MnFeO5P (C2/c) by r2SCAN+U -> largest atom-resolved magnetic moment 4.18 Bohr magnetons, magnetization 0.00 T, FM stabilisation energy against the most favourable competing order -117 meV per magnetic atom
PaPtSi (P3m1) by DFT-r2SCAN -> decomposition energy (negative if stable) -133 meV/atom, density of states at the Fermi energy 0.87 per eV per atom
NaSi2BO6 (I-4) by DFT-r2SCAN -> volume 11.7 Å^3/atom
lanthanum cobaltite (P-1) by r2SCANh -> net spin moment 0.40 μB per atom [measured: LaCoO3 (perovskite, pseudocubic): saturation moment per atom 0.7 μB (10 K, per Co, at 25 kOe in plane; epitaxial film, tensile-strained on SrTiO3/Si(100), SQUID magnetometry)]
MgAc2GeO6 (Fm-3m) by DFT-r2SCAN -> density 8.79 g/cm^3, decomposition energy (negative if stable) -28 meV/atom, energy of cohesion 6.09 eV/atom
KSr2GdS4 (I4/mmm) by DFT-r2SCAN -> density 3.89 g/cm^3, decomposition energy (negative if stable) 73 meV/atom, energy of cohesion 4.77 eV/atom
PbF2 (P63mc) by DFT-HSE06 -> net spin moment 0.00 μB per atom
K2CuFeC6N6 (P-1) by DFT-r2SCAN -> volume 15.6 Å^3/atom [measured: volume 15.84 Å³/atom (diffraction)]